Computed values

- cristobalite-type BAsO4 in I-4, (110) biaxial strain, ε = -1.2%: DFT-PBEsol volume 11.4 Å³ per atom [experimental value: unstrained BAsO4 (I-4): volume 11.26 Å³/atom (diffraction)]
- CoZnTi4N2 in Amm2, (010) biaxial strain, ε = +1.2%: DFT-r2SCAN volume 12.2 Å³ per atom
- Ta3Pt4Cu in Pmmm: SG4 volume 15.3 Å³ per atom
- AuK2Br4 in P4/mmm: optB88-vdW volume 33.4 Å³ per atom
- ordered ZnSe0.5S0.5 in P-4m2, (1+1) SL: Stillinger-Weber (force field) volume 21.5 Å³ per atom
- TiSiC2 in P-4m2, at 6 gigapascals: DFT (LDA) volume 11.1 Å³ per atom
- Li2CsP in R-3m: PET-OMat-S (machine-learned potential) volume 26.0 Å³ per atom
- ordered Hf0.25Zr0.75TaN in I4mm: DFT-r2SCAN volume 14.4 Å³ per atom
- ordered MgS0.5Se0.5 in R-3m: mBEEF volume 18.8 Å³ per atom
- LiNbO2 in P63/mmc, -1% biaxial strain in the (10-10) plane: PET-OMat-S+D3(BJ) (machine-learned potential) volume 9.4 Å³ per atom [experimental value: unstrained LiNbO2 (P63/mmc): volume 9.66 Å³/atom (diffraction)]
- Zr2Ge in I4/mcm: DFT (LDA) volume 18.9 Å³ per atom
- ordered W1.5Mo1.5Al in R32: rev-vdW-DF2 volume 15.4 Å³ per atom
- Al4Ru2Ti3Sc3 in I4/mmm: DFT-r2SCAN volume 16.7 Å³ per atom
- CuCd3 in P4/mmm: DFT-r2SCAN volume 18.7 Å³ per atom
- NiRuMo2 in P4/mmm: DFT (LDA) volume 13.2 Å³ per atom
- Sc2TaNbGe2 in P-4m2: DFT-HSE06 volume 18.9 Å³ per atom
- PbB2GeO6 in R-3: r2SCAN+rVV10 volume 10.9 Å³ per atom
- Nb3Ta2C2N3 in P-6m2: DFT-PBEsol volume 10.9 Å³ per atom
- Pd2PtMg in P4/mmm, (001) biaxial strain, ε = +1%: optPBE-vdW volume 15.8 Å³ per atom
- ordered HgS0.8Se0.2 in R3m: DFT-r2SCAN volume 26.7 Å³ per atom
- ordered Cd0.2Zn0.8S0.8Se0.2 in I-4m2: DFT-r2SCAN volume 21.3 Å³ per atom
- AuK2Cs3Sb2 in R-3m: DFT-PBEsol volume 39.6 Å³ per atom
- GaAgZn2Ba in I4mm: DFT-HSE06 volume 23.3 Å³ per atom
- hcp Ag in P63/mmc: HSEsol volume 16.9 Å³ per atom [experimental value: volume 17.81 Å³/atom (diffraction)]